DFT results

- ε-ditungsten carbide: DFT (PBEsol) density of electronic states g(E) within roughly 0.2 eV on either side of the Fermi level 0.568 states/eV per atom
- NbIrCoNi (space group Pmmm): SevenNet-l3i5 (machine-learned potential) E_form -0.31 eV per atom
- PdGe2 (space group #140): DFT (PBEsol) E_form -0.23 eV per atom
- Cu3Au-type NaPb3: AM05 average volume per atom 29.3 Å³ per atom; vs experiment: volume 29.13 Å³/atom (diffraction)